Simulation summary

DFT (PBEsol) run on YAgTe2 in #164 finished: C44 = 23.20 GPa, maximum phonon frequency at Γ (simulation cell) = 178.3 cm⁻¹, Poisson's ratio νH in the Hill approximation = 0.326, polycrystalline longitudinal elastic wave velocity vl = 3.584 km s⁻¹, shear sound speed (polycrystalline) = 1.821 km s⁻¹, Debye temperature from elastic wave velocities = 201.8 K
GW (G0W0 from HSE06) run on cubic LaAlO3 in Pm-3m (remark: doubtful: the result may have an error that comes from the set-up or the analysis) finished: strong-absorption onset (α = 10 μm⁻¹) = 6.476 eV, refractive index n (λ = 193 nm) = 2.686, imaginary refractive index (193 nm) = 0.099 [experimental value: LaAlO3 (R-3c): refractive index 2 (at 1240 nm, spectroscopic ellipsometry)]
DFT (PBEsol) run on V5Cr in #65 finished: E_form = -0.03 eV atom⁻¹
DFT-LDA run on AuAlZn in P4/nmm, 1 + 1 superlattice (remark: doubtful: it includes the strain energy of another functional's geometry) finished: E_form = -0.19 eV atom⁻¹
HSE06 hybrid DFT run on KNaNb2O6 in P4mm, 2 + 2 superlattice finished: density = 4.527 g/cc, mean nearest-neighbour (NN) spacing = 2.055 Å, cell parameter a = 3.931 Å, cell parameter along the c axis = 16.32 Å, average bond length from K to its 12 closest atoms = 2.838 Å, average bond length from Na to its 12 closest atoms = 2.808 Å [experimental value: K0.5Na0.5NbO3 (alloy, Amm2): density 4.46 g/cm³ (hot-pressed, dense ceramic)]
DFT (PBEsol) run on CaLaTe2 in #123 finished: E_form = -1.60 eV atom⁻¹
HSE06 hybrid DFT run on MgLaNdCoCd in #47, (1,1) superlattice finished: net magnetic moment μ = 0.60 μB/atom
AM05 run on MgCdTeSe in #8, (4,4) superlattice (remark: doubtful: it includes the strain energy of another functional's geometry) finished: E_form = -0.67 eV atom⁻¹
HSE06 hybrid DFT run on BaSrMg4Cu2In2 in #99, (1,1) superlattice finished: electronic density of states near the Fermi level (within about 0.4 eV) = 0.524 states/eV per atom
EAM (force field) run on ZrTiTa2Co2 in Cmme, 2 + 2 superlattice finished: arithmetic mean of the Voigt and Reuss shear moduli = 38.48 GPa, VRH Young's modulus = 106.3 GPa, Poisson's ratio νH in the Hill approximation = 0.381, polycrystalline longitudinal elastic wave velocity vl = 4.368 km s⁻¹, shear sound speed (polycrystalline) = 1.912 km s⁻¹, Debye temperature from elastic wave velocities = 253.7 K
PET-OMAD-S (machine-learned potential) run on Ba2MgCu3Sb2P2 in #25, (1,1) superlattice finished: maximum phonon frequency at Γ (simulation cell) = 304.5 cm⁻¹
HSE06 hybrid DFT run on Cd2TeSSe4 in C2/m, 2 + 2 superlattice finished: computed band gap = 0.00 eV
HSE06 hybrid DFT run on BaLi2O2 in #141 finished: volume per atom = 15.7 Å³ per atom
PET-OMat-S (machine-learned potential) run on MnRuAs2P2 in #10, (1,1) superlattice finished: Debye temperature from elastic wave velocities = 509.1 K
PET-OMat-S (machine-learned potential) run on L21 TaCo2Al finished: polycrystalline longitudinal elastic wave velocity vl = 5.607 km s⁻¹, shear sound speed (polycrystalline) = 3.035 km s⁻¹, Debye temperature from elastic wave velocities = 427.4 K
WC run on ordered Ta0.5Nb0.5Cr2 in #216 (remark: doubtful: it includes the strain energy of another functional's geometry) finished: E_form = -0.07 eV atom⁻¹
DFT-LDA run on MnNi4Cu3 in #123 finished: E_form = 0.02 eV atom⁻¹
r2SCAN meta-GGA run on BaSiGe in #10, (1,1) superlattice finished: electronic density of states near the Fermi level (within about 0.4 eV) = 0.198 states/eV per atom
r2SCAN meta-GGA run on ScSF in #129 finished: volume per atom = 13.7 Å³ per atom
DFT (PBEsol) run on Sc2NiPd in P4/mmm, 1 + 1 superlattice finished: bulk modulus K = 121 GPa
DFT (PBEsol) run on CoCu2 in #63 finished: volume per atom = 11.1 Å³ per atom
rMS-RPBEl run on HfSnPb in #38, (1,1) superlattice finished: electronic density of states near the Fermi level (within about 0.4 eV) = 0.414 states/eV per atom
r2SCAN meta-GGA run on LaYN2 in P4/mmm, 3 + 3 superlattice finished: density = 6.342 g/cc, mean nearest-neighbour (NN) spacing = 2.456 Å, cell parameter a = 3.613 Å, cell parameter along the c axis = 15.39 Å, average bond length from La to its 6 closest atoms = 2.609 Å, average bond length from Y to its 6 closest atoms = 2.509 Å
DFT (PBEsol) run on inverse Heusler Mn2CoGe in F-43m (remark: doubtful) finished: electronic density of states near the Fermi level (within about 0.4 eV) = 0.783 states/eV per atom, largest local magnetic moment (spin contribution) = 2.616 μ_B
r2SCAN meta-GGA run on Nb5V5Pd2 in #51, (2,2) superlattice finished: average bond length from Nb to its 8 closest atoms = 2.785 Å
PET-OMat-S (machine-learned potential) run on SnAu in #191, (3,3) superlattice finished: volume per atom = 23.7 Å³ per atom [experimental value: SnAu (P63/mmc): volume 22.35 Å³/atom (diffraction)]
HSE06 hybrid DFT run on Pt6AgAu in P4/mmm, 1 + 1 superlattice finished: electronic density of states near the Fermi level (within about 0.4 eV) = 0.630 states/eV per atom
PET-MAD-S 1.6 (machine-learned potential) run on PtAuIn3 in #10, (1,1) superlattice finished: E_form = -0.40 eV atom⁻¹
MACE-MPA-0+D3(BJ) (machine-learned potential) run on Cs2Tl2NiPdSe4 in Pmm2, 1 + 1 superlattice finished: E_form = -0.59 eV atom⁻¹
LMBJ run on CsBaSb in #194 finished: directionally averaged hole effective mass (harmonic mean) = 0.221 mₑ
HSE06 hybrid DFT run on HfZrNb2 in Cmm2 finished: computed band gap = 0.00 eV
PET-OMat-S (machine-learned potential) run on Ta3Ni2 in #139 finished: E_form = -0.17 eV atom⁻¹